| Formula | Space group | System | experimental value | Theory | Remark | Result |
|---|---|---|---|---|---|---|
| sulvanite-type Cu3TaS4 | P-43m | - | - | r²SCAN | - | computed Kane energy at the minimum direct band gap 0.02 eV |
| NaGaTe2 | I4/mcm | - | - | HSE06+D3 | - | magnetic moment 0.00 Bohr magnetons per atom |
| NaPb3 | Pm-3m | - | volume = 28.93 Å³/atom (diffraction) | PBEsol, at 300 K with vibrations | - | V(300 K) from PBEsol including phonons 29.20 Å³ per atom |
| Ti2TcB4 | Imm2 | - | - | r²SCAN | - | r2SCAN square-wire resistivity ρ (w = 8 nm, T = 300 K) 38.3 uOhm cm |
| Y4ZrGe3 | P-31m | - | - | PBE | - | computed VBM–CBM gap 0.00 eV |
| YZn5 | P6/mmm | - | - | r²SCAN | - | density 6.96 g/cc; energy above the convex hull of competing phases -5 meV per atom; cohesive energy of the solid 2.26 eV per atom; density of states at the Fermi level 0.30 per eV per atom |
| Be10P2Se7 | P42/nmc | - | - | r2SCAN+rVV10 with independent particles and HSE06's gap, where absorption reaches 1 per μm | 1.27 eV above the gap | photon energy at which the absorption coefficient reaches 1 μm⁻¹ 2.99 eV |
| Na3BO3 | Imm2 | - | - | r²SCAN | - | magnetic moment 0.00 Bohr magnetons per atom |
| kesterite Cu2ZnSnSe4 | I-4 | - | - | a relaxation time of 10 fs in r2SCAN with spin-orbit coupling | - | (S²σ)_max for electron doping (CRTA, τ = 10 fs, T = 600 K) 11.9 μW/(cm K²); (S²σ)_max for hole doping (CRTA, τ = 10 fs, T = 600 K) 41.6 μW/(cm K²) |
| Pd2TeSe | R3m | - | - | optB86b-vdW | - | heat of formation -0.24 eV per atom |
| kotulskite (PdTe) | - | compare: mixture | volume = 21.17 Å³/atom (diffraction), formation enthalpy = -9 kcal/mol, or -0.195 eV/atom (298 K) | RPBE | - | RPBE equilibrium volume 22.65 Å³ per atom; E_form (GGA-RPBE) -0.315 eV per atom |
| Ca2PdH5 | Immm | - | - | r2SCAN+rVV10 | - | density 3.66 g/cc; energy above the convex hull of competing phases 11 meV per atom; cohesive energy of the solid 3.19 eV per atom; density of states at the Fermi level 0.08 per eV per atom |
| Au3TlBi2 | P-6m2 | - | - | r2SCAN with spin-orbit coupling | - | Fermi-surface-averaged spin splitting in r²SCAN 112 meV |
| NaLaO2 | R-3m | - | - | r²SCAN | - | clamped-ion dielectric permittivity ε(∞) 3.60 |
| Lu2NBr2 | P-3m1 | - | - | rev-vdW-DF2 | - | heat of formation -1.77 eV per atom |
| Rb2AgPdCl5 | I4mm | - | - | r²SCAN | - | electron effective mass m* 1.35 m₀ |